Calculated properties

[DFT (r2SCAN)] SrYCoO4 (Cmmm), Amm2 order with 67% unlike pairs (remark: doubtful: it includes the strain energy of another functional's geometry): energy of formation = -2.7 eV per atom
[DFT-PBE] Ag2PdSn (Pm, no. 6): energy of formation = -0.2 eV per atom
[PBEsol+SOC] LiNbS3 (R3c, no. 161) (remark: doubtful: it includes the strain energy of another functional's geometry): energy of formation = -0.9 eV per atom
[DFT-PBE] ScNbO4 (P-4m2, no. 115): energy of formation = -2.9 eV per atom
[PET-OMat-S (machine-learned potential)] Nb4C3Ge (P63/mmc): energy of formation = -0.6 eV per atom
[PET-OMat-S (machine-learned potential)] HfSi3C4 (P3m1): energy of formation = -0.1 eV per atom
[DFT-PBEsol] AlBNSb (Pmm2, no. 25): energy of formation = -0.1 eV per atom
[DFT-PBEsol] L12 TiPd3: energy of formation = -0.7 eV per atom [measured: TiPd3 (P63/mmc): formation enthalpy = -260 kJ/mol (powder, direct synthesis calorimetry)]
[DFT (LDA)] ScB2N3 (C2/m, no. 12) (remark: doubtful: it includes the strain energy of another functional's geometry): energy of formation = -1.5 eV per atom
[SevenNet-0 (machine-learned potential)] ZrSi3O8 (P-4m2, no. 115): energy of formation = -2.9 eV per atom
[LAK] ordered Ga0.5Al1.5O3 (R3, no. 146) (remark: doubtful: it includes the strain energy of another functional's geometry): energy of formation = -3.0 eV per atom
[DFT-PBE] LaGeAs (I-4m2): energy of formation = -0.8 eV per atom
[PET-MAD-S 1.6 (machine-learned potential)] Pb2HgSe3 (P-3m1): energy of formation = -0.5 eV per atom
[DFT-PBE] Sr2HfSnO6 (Fm-3m, no. 225): energy of formation = -2.7 eV per atom
[DFT-PBE] Heusler ScCu2In: energy of formation = -0.3 eV per atom
[RPBE] Zr3S (P6322, no. 182) (remark: doubtful: it includes the strain energy of another functional's geometry): energy of formation = -0.7 eV per atom